First-principles data

compound, symmetry, functional, remark, top zone-centre optical mode [1/cm], experiment
hexagonal Y3AgSiS7, No. 173, r2SCAN meta-GGA, without LO-TO splitting, 558, -
trigonal CsCu3O2, No. 164, r2SCAN meta-GGA, without LO-TO splitting, 628, -
monoclinic Cu3Nb(PO4)4, No. 6, r2SCAN meta-GGA, has imaginary modes; without LO-TO splitting, 1233, -
hexagonal K3YSi2O7, No. 194, r2SCAN meta-GGA, has imaginary modes; without LO-TO splitting, 1107, -
orthorhombic VPd2, No. 71, r2SCAN meta-GGA, without LO-TO splitting, 223, -
orthorhombic SrP8N14, No. 63, r2SCAN meta-GGA, without LO-TO splitting, 1579, -
tetragonal AgCu3O4, No. 84, r2SCAN meta-GGA, without LO-TO splitting, 625, -
rhombohedral Ba2Ca(BO3)2, No. 166, r2SCAN meta-GGA, without LO-TO splitting, 1229, -
monoclinic Eu2Mg3H10, No. 12, r2SCAN meta-GGA, has imaginary modes; without LO-TO splitting, 1592, -
Ba2MoO3F4, Cc, r2SCAN meta-GGA, without LO-TO splitting, 948, -
BaTiF6, R-3m, r2SCAN meta-GGA, has imaginary modes; without LO-TO splitting, 618, -
MgSc2SnO6, R3, r2SCAN meta-GGA, without LO-TO splitting, 650, -
stillwellite-type CaBPO5, -, r2SCAN meta-GGA, has imaginary modes; without LO-TO splitting, 1225, "highest zone-centre phonon = 1230 cm⁻¹ (powder, FTIR absorption)"
TbAl3(BO3)4, R32, r2SCAN meta-GGA, without LO-TO splitting, 1353, -
monoclinic VSF3, No. 14, r2SCAN+U, without LO-TO splitting, 677, -
rhombohedral KOsF6, No. 148, r2SCAN meta-GGA, without LO-TO splitting, 679, -
monoclinic CuZnCoF6, No. 15, r2SCAN+U, without LO-TO splitting, 498, -
hexagonal La3AgGeS7, No. 173, r2SCAN meta-GGA, without LO-TO splitting, 419, -
orthorhombic YRhB4, No. 55, r2SCAN meta-GGA, without LO-TO splitting, 880, -
Sr2PtTiO6, I4/m, r2SCAN meta-GGA, has imaginary modes; without LO-TO splitting, 806, -
monoclinic Hg2Mn3O8, No. 12, r2SCAN+U, without LO-TO splitting, 672, -
orthorhombic CaV2O6, No. 21, r2SCAN meta-GGA, has imaginary modes; without LO-TO splitting, 983, "CaV2O6 (C2/m): highest zone-centre phonon = 958 cm⁻¹ (powder, Raman spectroscopy)"
BiCu3S4, Pmn21, r2SCAN meta-GGA, without LO-TO splitting, 312, -
orthorhombic BaScF5, No. 71, r2SCAN meta-GGA, has imaginary modes; without LO-TO splitting, 527, -
monoclinic Ag2Ga2Se3S, No. 5, r2SCAN meta-GGA, without LO-TO splitting, 338, -
monoclinic Ag2ZnMnO4, No. 10, r2SCAN+U, without LO-TO splitting, 640, -
orthorhombic Li2PdO2, No. 71, r2SCAN meta-GGA, without LO-TO splitting, 623, -
monoclinic Ca4VF10, No. 12, r2SCAN+U, without LO-TO splitting, 464, -
orthorhombic Ca3AlP3, No. 64, r2SCAN meta-GGA, without LO-TO splitting, 437, -
monoclinic BaGeS3, No. 14, r2SCAN+rVV10, without LO-TO splitting, 449, -
rhombohedral Bi2Sb2Te3Se3, No. 160, r2SCAN+rVV10, without LO-TO splitting, 185, -
trigonal CaTiIrO6, No. 163, r2SCAN meta-GGA, has imaginary modes; without LO-TO splitting, 712, -